Simulation summary

Calculations on the MgHf2Ni4Al (11-20) surface (P-3m1) (10.3 Å film) with rMS-RPBEl yield an electron work function of 4.08 eV.

With HSE06, we obtain for Ra substituting for Fr (Ra_Fr) in FrScSe2 (P63/mmc) (1 in 8) (remark: doubtful: the k-mesh, or the interpolation on it, may be too coarse) a total spin magnetic moment of the cell of 0.500 μ_B.

Calculations on Au substituting for In (Au_In) (site 2 of 2) in γ-InSe (7.14% Au) with HSE06 yield a calculated occupied-unoccupied gap of 0.742 eV.

Calculations on FrAgSnCl2F4 (C2) with HISS yield a GH of 5.84 GPa, a polycrystalline Young's modulus (Hill) of 15.47 GPa, an ω_max(Γ) of the simulation cell of 550.9 cm⁻¹, a mixing energy relative to FrAgSnF6 and FrAgSnCl6 in the P312 structure of -11.34 meV per atom, a Voigt-Reuss-Hill Poisson ratio ν_VRH of 0.324 and a longitudinal sound speed in the polycrystalline material of 2.307 km/s.

Calculations on Ti substituting for Sr (Ti_Sr) in SrCu2O2 (I41/amd) (1 in 6) with HSE06 (remark: doubtful) yield a calculated largest gap near EF of 0.865 eV. Experimentally, undoped SrCu2O2 (I41/amd) has a band gap of 3.3 eV.

With HSE06, we obtain for Mo3VS3Te5 (P1) a DOS within ~0.4 eV of EF of 0.226 states/eV per atom.

With HSE06, we obtain for the Pb4SnSeTe4 (110) surface (I4mm) (12.7 Å film) a calculated band gap Eg of 1.11 eV.

With HSE06, we obtain for the BaCaNi4Ge2 (11-20) surface (P-6m2) (6.1 Å film) (remark: doubtful) a DOS within ~0.2 eV of EF of 0.483 states/eV per atom.